Computed values

B2 O6 V1 Zr1 (No. 148) by HSE06 → computed least direct gap 2.56 eV
Mg1 O4 Zn3 (No. 31) by HSE06 → computed least direct gap 3.19 eV, density 4.96 g/cm³, energy above competing phases 18 meV/atom; vs measured: Mg1 O4 Zn3 (alloy, P63mc): band gap = 3.83 eV (film, optical absorption)
Mn1 O4 Zr1 (No. 13) by HSE06 → computed least direct gap 3.37 eV
Cu1 In15 O24 (No. 148) by HSE06 → computed least direct gap 2.60 eV